Calculated properties

compound  symmetry  case  experiment  theory  result
Al3Re3Ru2V2  P4/mmm  -  -  r2SCAN  density 11.48 g/cm³; energy above competing phases 58 meV/atom; cohesive energy 6.04 eV/atom; states at Fermi level 0.44 per eV per atom
F6Na2NiPd  P2_1/c  -  -  PBE  magnetic moment 0.00 μB per atom
Ba8Mn13O40Pd3  P2/m  gap: HSE06, wavelength: 589, thickness: 500  -  r2SCAN+U with independent particles and HSE06's gap  spread of the onset of absorption between polarisations 0.10 eV; absorption coefficient at 589 nm 0.00 per μm; limiting solar efficiency of a film 500 nm thick 3.2 %; electronic permittivity by independent particles 5.24
H2O3V  C2/c  -  -  r2SCAN+U+rVV10  volume 8.3 Å³ per atom
Bi3Cl2NaO4  Amm2  -  Bi3Cl2NaO4 (alloy, I4/mmm): band gap 3.04 eV (UV-vis diffuse reflectance)  r2SCANh  calculated band gap 3.61 eV
Na3NbSe4  Cmc21  -  -  PBE  magnetic moment 0.00 μB per atom
EuP2Zn2  P-3m1  -  -  r2SCAN  bulk modulus 72 GPa
Cl5O2PaTh  Cmcm  spin polarization neglected  -  r2SCAN  volume 28.5 Å³ per atom
LiO2Tl  P-4m2  -  -  r2SCAN  magnetic moment 0.00 μB per atom
C2Mn5Si  Cmcm  -  -  r2SCAN  magnetic moment 1.57 μB per atom
BC2F4LiO4  Cm  -  -  r2SCAN  density 1.99 g/cm³; cohesive energy 5.41 eV/atom
Ba2NH  R-3m  -  -  r2SCAN  magnetic moment 0.00 μB per atom
Fe7P  Im-3m  transition: Curie  -  PBE linear response  Curie-Weiss temperature by linear response 985 K
AsGaSi2  I-42d  -  -  HSE06  volume 21.6 Å³ per atom
MgZn3Se4  P-43m  -  -  HSE06  calculated band gap 2.58 eV
Hg-1212 (Ba2CaCu2HgO6)  -  -  -  r2SCAN  volume 15.9 Å³ per atom
La3Ni8  P-4m2  -  -  r2SCAN  volume 16.5 Å³ per atom
ScMgB  P-3m1  -  -  r2SCAN  volume 16.6 Å³ per atom
NbO4Si  I4_1/amd  -  -  PBE  shear modulus 84 GPa; Young's modulus 219 GPa
BCsLi2S3  Pnma  -  -  G0W0@r2SCAN, before the exciton  calculated band gap by G0W0, before the exciton 5.36 eV
cubic Cl3MnTl  -  -  -  PBE  volume 25.6 Å³ per atom
Pt2SeBr2  I-4m2  -  -  rev-vdW-DF2  volume 24.8 Å³ per atom
CoI4Tl2  P2_1  -  -  r2SCAN+U+rVV10  volume 38.8 Å³ per atom
GaI4La3  Immm  -  -  HSE06  calculated band gap 0.00 eV
Li4S4Ti  P6_3mc  -  -  r2SCAN+D4  formation energy -1.46 eV per atom
O4Sn3  P2_1/c  -  -  r2SCAN  electronic permittivity by r2SCAN 5.62
Co3MnSn2Ti  R-3m  -  -  r2SCAN  formation energy -0.19 eV per atom
Y2Bi4Se9  P-3m1  -  -  r2SCAN+rVV10  formation energy -0.99 eV per atom
NdSb4Sn4  P-3m1  -  -  r2SCAN+rVV10  volume 30.3 Å³ per atom
Cr2Ni3S6  P-31m  -  -  r2SCAN+rVV10  magnetic moment 0.00 μB per atom
N15Na3Rb2  C2/m  -  -  r2SCAN  formation energy -0.13 eV per atom
Ca2Cl6Pb  Immm  -  -  r2SCAN+rVV10  density 3.58 g/cm³; energy above competing phases 42 meV/atom; cohesive energy 4.03 eV/atom